DFT results

1. Ge5 Se6 (C2/m): DFT (PBEsol) electronic density of states near the Fermi level (within about 0.4 eV) 0.414 states/eV per atom
2. Se4 Te1 V1 (C2/m), ultrathin sheet, thickness 1 layer: rVV10 workfunction 5.52 eV
3. Pb1 S2 Sn1 (C2/m), (010) facet, 12.3 Å thick: r2SCAN+SOC (remark: doubtful: it includes the strain energy of another functional's geometry) surface energy 0.14 J m⁻²
4. RbNa5As2 (Immm), (010) surface, 4.5 Å film: TASK ionization energy 2.11 eV
5. Sc2FeIr5B2 (P4/mbm): DFT (r2SCAN) a 9.352 angstrom, lattice constant c 3.038 angstrom; vs observed: a = 9.373, c = 3.028 Å (diffraction)
6. triiron aluminide (Fm-3m), substitutional Zn impurity at the Fe site (next to 8 Fe), 1 of 24 replaced: BEEF-vdW (remark: doubtful: it includes the strain energy of another functional's geometry) ΔE_sub 0.55 eV
7. LiZrPtGa (F-43m): BEEF-vdW (remark: doubtful: it includes the strain energy of another functional's geometry) formation energy per atom -0.79 eV/atom
8. Ag1 Au3 C8 K4 (Fmmm): hybrid DFT (HSE06) average distance between Au and its 2 nearest neighbours 1.965 angstrom
9. Mo2GaC MAX phase (P63/mmc), Zn substituting for Ga, 1 in 8: DFT (PBEsol) electronic density of states near the Fermi level (within about 0.4 eV) 0.567 states/eV per atom
10. Ag6 As4 N1 O15 Sc2 (Cm): GW (G0W0 from r2SCAN) calculated maximum bandgap in the neighbourhood of the Fermi energy 2.015 eV, calculated HOMO-LUMO energy gap ΔE_HL 2.015 eV
11. cinnabar-type cadmium telluride, substitutional vanadium impurity at the Cd site, 1 of 12 replaced: MACE-MPA-0+D3(BJ) (machine-learned potential) ΔE_sub 1.33 eV
12. K2CdP2O7 (C2/c), S substituting for O (site 3 of 4), 1 in 14: DSH calculated maximum bandgap in the neighbourhood of the Fermi energy 6.281 eV, calculated HOMO-LUMO energy gap ΔE_HL 6.281 eV